Simulation summary

Ba2 Br1 Cl1 O2 Zn1 (I4mm, No. 107) was studied in PBEsol, where its lowest zone-center optical phonon frequency (negative if imaginary) equals 66.01 cm^-1, its average high-frequency dielectric constant equals 4.243, its static refractive index n(0) averaged over directions equals 2.060 and its birefringence (n$_{e}$ − n$_{o}$) equals -0.031.

C3 Ti2 V1 (P$\bar{3}$m1, No. 164) was studied in PET-OMAD-S (machine-learned potential), where its second-order elastic constant C$_{44}$ equals 185.0 GPa, its Poisson's ratio (Voigt–Reuss–Hill average) equals 0.233, its polycrystalline P-wave velocity equals 9.342 km/s, its transverse sound velocity v$_{t}$ of the polycrystalline aggregate equals 5.511 km/s and its Debye temperature (elastic) equals 859.8 K.

Within HSE06, Lu1 Na1 Po2 (R$\bar{3}$m, No. 166) is found to have a theoretical E$_{g}$ of 1.69 eV.

Within r2SCAN, Al3 Ru4 Ta1 (Pmmm, No. 47) is found to have an EPC constant λ of 0.279 and a 300 K electron mean free path of 10.25 nm.

Within HSE06, Ba1 Ca3 Ge4 Zn4 (C2/m, No. 12) (-2.4% uniaxial strain along [001]) is found to have a D(E) averaged from about 0.4 eV below to about 0.4 eV above E$_{F}$ of 0.140 states/eV per atom, an energy difference ΔE with respect to the unstrained lattice of 5.517 meV/atom and a σ (uniaxial, tension positive) of -3.130 GPa.

Within r2SCAN+rVV10+SOC, PbHfSe3 (P-1) is found to have a ΔH$_{f}$ of -1.01 eV atom⁻¹.

Ac1 H1 O1 (R$\bar{3}$m, No. 166) was studied in r2SCAN (remark: without LO-TO splitting), where its highest-frequency Γ mode without LO–TO splitting equals 881 cm^-1.

Within RPA@r2SCAN, Pd1 Ru1 Si1 (F$\bar{4}$3m, No. 216) is found to have a ΔH$_{f}$ of -0.35 eV atom⁻¹.

Within LDA, Au2 Cd1 Sn1 Te4 (I$\bar{4}$2m, No. 121) is found to have a D(E) averaged from about 0.2 eV below to about 0.2 eV above E$_{F}$ of 0.139 states/eV per atom.

Within r2SCAN, Au1 Ni5 (P4/mmm, No. 123) is found to have a D(E) averaged from about 0.2 eV below to about 0.2 eV above E$_{F}$ of 1.210 states/eV per atom, an electron spin polarization in an energy window around E$_{F}$ of -73.78 % and a maximum atom-resolved spin moment of 0.800 μ_B.

Within HSEsol+SOC, Ba1 Ga2 In2 (I4/mmm, No. 139) (at 2 GPa) is found to have a cell volume per atom of 24.1 A^3/atom.

Within N12, TiVPd2Si4 (P4/mmm) is found to have a lowest zone-center optical phonon frequency (negative if imaginary) of 89.77 cm^-1.

Al1 Bi1 In3 P3 (R3m, No. 160) was studied in PBEsol, where its bulk modulus K equals 59 GPa.

Within HSE06, Ta6C5 (C2/m) (+2% biaxial strain in the (001) plane) is found to have a cell volume per atom of 12.2 A^3/atom.

Mg4GeS2O3 (Cm) was studied in LDA (remark: doubtful: it includes the strain energy of another functional's geometry), where its ΔH$_{f}$ equals -1.90 eV atom⁻¹.

Within r2SCAN, Ge1 Si2 Sn2 (R$\bar{3}$m, No. 166) (-0.8% biaxial strain in the (0001) plane) is found to have an ε$_{zz}$ (z normal to the (0001) plane) of 0.352 %.

Hf2 S4 Se2 Zr1 (P3m1, No. 156) was studied in rVV10, where its lowest zone-center optical phonon frequency (negative if imaginary) equals 19.33 cm^-1.

Within HSE06, Cl6 Cs1 Sn1 Y1 (P312, No. 149) (-2.25% biaxial strain in the (0001) plane) is found to have a theoretical E$_{g}$ of 4.84 eV.

Within r2SCAN, Br1 In1 (Cmcm, No. 63) is found to have a cell volume per atom of 32.5 A^3/atom. Experimentally, it has a volume of 32.67 Å³/atom (diffraction).

Within HSE06, In1 O1 Sc1 Yb2 (P4/mmm, No. 123) is found to have a theoretical E$_{g}$ of 0.00 eV.

Mo1 W3 (P4/mmm, No. 123) was studied in HISS, where its cell volume per atom equals 15.6 A^3/atom.

As1 Ga1 S1 Zn1 (R3m, No. 160) (+2.25% biaxial strain in the (0001) plane) was studied in HSE06, where its theoretical E$_{g}$ equals 1.85 eV.

Y2SbTe (R3m) was studied in PBEsol, where its electron-phonon resistivity at 300 K equals 48.2 micro-ohm cm.

Within r2SCAN, Nb1 Ni2 O7 P1 (Cm, No. 8) (remark: not the ground state; doubtful) is found to have a directional harmonic mean hole mass ⟨1/m$_{h}$*⟩⁻¹ of 6.575 m_e.